1T-MoS2 [P-3m1]; vdW-DF3-opt2; volume 17.4 Å^3/atom; vs experiment: MoS2 (R3m): volume = 17.61 Å³/atom (diffraction)
BiSiTe3 [P-31m, No. 162]; r²SCAN, of the electrons alone, at long wavelengths; linear birefringence 0.868; index of refraction (n) 3.633